Computed values

When unstrained SiC (3-layer polytype, F-43m) is measured, the highest zone-centre phonon is 795 cm⁻¹ (Raman). At the PBE level, SiC in R-3m (+1.6% uniaxial strain along [11-20], other dimensions held) (remark: without LO-TO splitting) shows a highest optical phonon frequency at Γ of 863 cm^-1. According to MACE-MPA-0 (machine-learned potential), LaBiAl2O6 in P4/mmm (remark: without LO-TO splitting) has a highest optical phonon frequency at Γ of 687 cm^-1.